Simulation summary

VTaZrSc in Pmm2, No. 25 | DFT (PBE) | density of states within about 0.2 eV of the Fermi level: 1.079 states/eV per atom | mean Fermi velocity: 3.015 10⁵ m/s
AlCuLa2 in P4/mmm, No. 123, -0.5% uniaxial strain parallel to [001] | DFT (PBE) | density of states within about 0.2 eV of the Fermi level: 0.872 states/eV per atom | mean Fermi velocity: 3.193 10⁵ m/s | energy relative to the unstrained cell: 0.121 meV/atom | uniaxial stress, positive in tension: -0.234 GPa
HfTiN2 in P4/mmm, +1% biaxial strain in the (001) plane | DFT (PBEsol) | density of states within about 0.2 eV of the Fermi level: 0.407 states/eV per atom | mean Fermi velocity: 7.425 10⁵ m/s | mean in-plane stress, positive in tension: 6.217 GPa
AuNaAs in P63/mmc, No. 194 | DFT (PBE) | density of states within about 0.2 eV of the Fermi level: 0.611 states/eV per atom
WTaS4 in P-6m2, No. 187 | PW91 | density of states within about 0.2 eV of the Fermi level: 0.381 states/eV per atom
MnSbO3 in R3m, No. 160 | DFT (PBEsol) | density of states within about 0.2 eV of the Fermi level: 0.141 states/eV per atom | spin polarisation near the Fermi level: 99.87 % | largest spin moment on one atom: 3.650 μB
GaTlOSe in Pmm2, No. 25 | SCAN | density of states within about 0.2 eV of the Fermi level: 0.180 states/eV per atom | mean Fermi velocity: 9.674 10⁵ m/s
Ca2MgPbGe2 in P-4m2, +1.2% biaxial strain in the (110) plane | r2SCAN meta-GGA (remark: doubtful) | density of states within about 0.2 eV of the Fermi level: 0.162 states/eV per atom
RhMgGe3 in I4mm, No. 107, with the lattice vectors of LaRhGe3 | DFT (PBE) | density of states within about 0.2 eV of the Fermi level: 0.353 states/eV per atom
Ta2RuCu in P4mm | DFT-LDA | density of states within about 0.2 eV of the Fermi level: 0.494 states/eV per atom | mean Fermi velocity: 3.930 10⁵ m/s
CuAl in P63/mmc, No. 194 | DFT (PBE) | density of states within about 0.2 eV of the Fermi level: 0.428 states/eV per atom | mean Fermi velocity: 9.601 10⁵ m/s | Drude plasma energy (mean over directions): 9.028 eV | Drude plasma energy (in the basal plane): 9.283 eV | resistivity times mean free path, ρλ (mean over directions): 6.711 10⁻¹⁶ Ω m² | resistivity times mean free path, ρλ (in the basal plane): 6.614 10⁻¹⁶ Ω m²
GaNiLi in P-62m, No. 189, with the lattice vectors of TiNiGa | DFT-LDA | density of states within about 0.2 eV of the Fermi level: 0.499 states/eV per atom
Mo2W2TiHf in Imm2, No. 44 | DFT (PBEsol) | density of states within about 0.2 eV of the Fermi level: 0.488 states/eV per atom
WNbS3Te in P3m1, +2.4% biaxial strain in the (0001) plane | DFT-LDA | density of states within about 0.2 eV of the Fermi level: 0.788 states/eV per atom
Sn2C3Si3 in R3m, No. 160 | DFT (PBE) | density of states within about 0.2 eV of the Fermi level: 0.202 states/eV per atom
ZrFe2BaO6 in P4/mmm, No. 123 | r2SCAN meta-GGA | density of states within about 0.2 eV of the Fermi level: 0.434 states/eV per atom | spin polarisation near the Fermi level: -60.74 %
NiSb in Fm-3m | r2SCAN meta-GGA | density of states within about 0.2 eV of the Fermi level: 0.603 states/eV per atom | mean Fermi velocity: 9.332 10⁵ m/s
Co3Ti3GeSi2 in P-62m, No. 189 | r2SCAN meta-GGA | density of states within about 0.2 eV of the Fermi level: 0.672 states/eV per atom
Li3Al2 in R-3m | optB88-vdW | density of states within about 0.2 eV of the Fermi level: 0.200 states/eV per atom
Nb2Zr2Si3Ge in Pm, No. 6, with the lattice vectors of Ti2Nb2Si3Ge | optB88-vdW (remark: doubtful: the average over energy may be far from the value at the Fermi level itself, and can even change the other way) | density of states within about 0.2 eV of the Fermi level: 0.435 states/eV per atom
Co2GeSi2 in I4/mmm, No. 139 | r2SCAN meta-GGA | density of states within about 0.2 eV of the Fermi level: 0.627 states/eV per atom
TaZrCN in P4/mmm | revPBE | density of states within about 0.2 eV of the Fermi level: 0.316 states/eV per atom | mean Fermi velocity: 9.030 10⁵ m/s
Ta in Im-3m, No. 229 | DFT (PBE) | density of states within about 0.2 eV of the Fermi level: 1.354 states/eV per atom | mean Fermi velocity: 5.860 10⁵ m/s | shear modulus (Hill average): 66.54 GPa | Young's modulus (Hill average): 179.2 GPa | elastic constant C11: 263.9 GPa | elastic constant C12: 160.7 GPa; vs expt.: shear modulus 69 GPa (annealed), Young's modulus 186 GPa (bulk), C11 260.9 GPa (single crystal, 300 K), C12 157.4 GPa (single crystal, 300 K)
AuDyGe in P63mc, No. 186 | DFT (PBEsol) | density of states within about 0.2 eV of the Fermi level: 2.227 states/eV per atom | spin polarisation near the Fermi level: -91.01 % | largest spin moment on one atom: 4.638 μB
L10 GaTi, biaxially strained by -1.2% in the (001) plane | DFT (PBE) | density of states within about 0.2 eV of the Fermi level: 0.732 states/eV per atom | mean Fermi velocity: 4.101 10⁵ m/s | energy relative to the unstrained cell: 3.188 meV/atom | mean in-plane stress, positive in tension: -2.201 GPa
CoHgBa2O4 in P4/mmm, No. 123 | optB88-vdW | density of states within about 0.2 eV of the Fermi level: 0.363 states/eV per atom | spin polarisation near the Fermi level: -54.65 % | largest spin moment on one atom: 1.527 μB
NbVCSi in R3m, No. 160 | DFT (PBEsol) | density of states within about 0.2 eV of the Fermi level: 0.903 states/eV per atom | mean Fermi velocity: 3.426 10⁵ m/s
Sn8AgNi in C222, No. 21 | RPBE | density of states within about 0.2 eV of the Fermi level: 0.396 states/eV per atom
ZrNb3N4 in Pm-3m, No. 221 | revPBE (remark: doubtful) | density of states within about 0.2 eV of the Fermi level: 0.486 states/eV per atom
AuScGe in P63mc, No. 186, +3% biaxial strain in (11-20), no Poisson relaxation | DFT (PBEsol) (remark: doubtful: the average over energy may be far from the value at the Fermi level itself, and can even change the other way) | density of states within about 0.2 eV of the Fermi level: 0.318 states/eV per atom
Al2PtCo in Pmc21, No. 26 | DFT (PBEsol) | density of states within about 0.2 eV of the Fermi level: 0.577 states/eV per atom
GaAlBi2 in P3m1 | r2SCAN meta-GGA (remark: doubtful) | density of states within about 0.2 eV of the Fermi level: 0.016 states/eV per atom